Computed values

V$_8$Ta (I4/mmm), +1.5% biaxial strain in the (001) plane by r²SCAN -> volume per atom 14.1 Å3/atom
SrCu$_4$Ge$_3$ (P4/mmm) by MACE-MPA-0 (machine-learned potential) -> volume per atom 17.7 Å3/atom
LiTiRhSn (F-43m) by MACE-MPA-0 (machine-learned potential) -> volume per atom 15.5 Å3/atom
TaS2 (Fmm2), started as Cmm2 by LDA+SOC -> volume per atom 18.5 Å3/atom; vs experimental value: TaS2 (P63/mmc): volume 19.18 Å³/atom (diffraction)
Zn5SeTe4 (Cm), +2% uniaxial strain along [001] by CHGNet 0.3.0 (machine-learned potential) -> volume per atom 28.5 Å3/atom
K2LaNb5O15 (P4/mbm) by CHGNet 0.3.0+D3(BJ) (machine-learned potential) -> volume per atom 13.9 Å3/atom
PbMg3SrN4 (P1, #1), Cm order with 46% unlike pairs by GGA-PBEsol (remark: doubtful: it relaxed to a cell whose proportions differ from the given one's by over 8%) -> volume per atom 14.6 Å3/atom
NaBiHf$_2$O$_6$ (C2/m) by r²SCAN -> volume per atom 16.5 Å3/atom
LaScO$_2$Se (Cmcm), +2.4% uniaxial strain along [100] by MACE-MPA-0 (machine-learned potential) -> volume per atom 18.5 Å3/atom
BaSrTa$_2$O$_6$ (P4/mmm) by MACE-MPA-0 (machine-learned potential) -> volume per atom 13.7 Å3/atom
ZrCo$_2$Zn (Fm-3m) by DFT-LDA -> volume per atom 12.7 Å3/atom
ZrNi$_2$Si$_2$ (I4/mmm) by TM -> volume per atom 13.4 Å3/atom; vs experimental value: volume 13.61 Å³/atom (diffraction)
V$_5$Pd$_2$ (I4/mmm) by PET-OMat-S (machine-learned potential) -> volume per atom 14.0 Å3/atom
monoclinic O10SSeSn2 (C2, #5) by GGA-PBEsol -> volume per atom 13.8 Å3/atom
NbRuFeIn (F-43m), -1.5% biaxial strain in the (001) plane by GGA-PBEsol -> volume per atom 14.6 Å3/atom
Ta8Pb (I4/mmm) by r²SCAN+rVV10 -> volume per atom 18.5 Å3/atom
La$_2$Si$_2$O$_7$ (C2/m) by GGA-PBEsol -> volume per atom 14.5 Å3/atom; vs experimental value: La2Si2O7 (P-1): volume 13.17 Å³/atom (diffraction)
TiNb$_2$Pb (P4$_2$/mmc) by PET-OMat-S (machine-learned potential) -> volume per atom 19.2 Å3/atom
SnGe5 (P21/m) by r²SCAN -> volume per atom 24.8 Å3/atom
C$_9$H$_8$BrNO$_2$ (P-1) by rVV10 -> volume per atom 10.1 Å3/atom; vs experimental value: volume 11.08 Å³/atom (296 K, diffraction)
Sn$_3$Ge$_2$Si (P3m1), -1.5% biaxial strain in the (0001) plane by GGA-PBEsol -> volume per atom 27.5 Å3/atom
Zr$_3$Ni$_4$Ge$_2$Si$_2$ (Immm) by HISS -> volume per atom 14.3 Å3/atom
CoAg (P4/nmm) by DFT-LDA -> volume per atom 13.1 Å3/atom
kesterite CZGeS (I-4, tetragonal), -1% uniaxial strain along [110] by GGA-PBEsol -> volume per atom 18.2 Å3/atom
PbH$_3$Br (Cmc2$_1$) by DFT-LDA -> volume per atom 17.1 Å3/atom
Si2CGe (Pmc21), -0.5% biaxial strain in the (100) plane by r²SCAN -> volume per atom 14.9 Å3/atom
Ga3Al2N3Sb2 (Cm) by r²SCAN -> volume per atom 17.5 Å3/atom
CaBiSeS (R3m) by r²SCAN -> volume per atom 26.4 Å3/atom
RbKAuBr$_4$ (Pmmm) by DFT-LDA -> volume per atom 31.5 Å3/atom
LaRu12B6 (R-3m) by LDA+SOC -> volume per atom 12.1 Å3/atom
MgRhCuZn (Pmmm) by GGA-PBEsol -> volume per atom 13.5 Å3/atom
Pb$_3$SnSe$_3$Te (Amm2), -3% biaxial strain in the (001) plane by PET-MAD-S 1.6 (machine-learned potential) -> volume per atom 29.5 Å3/atom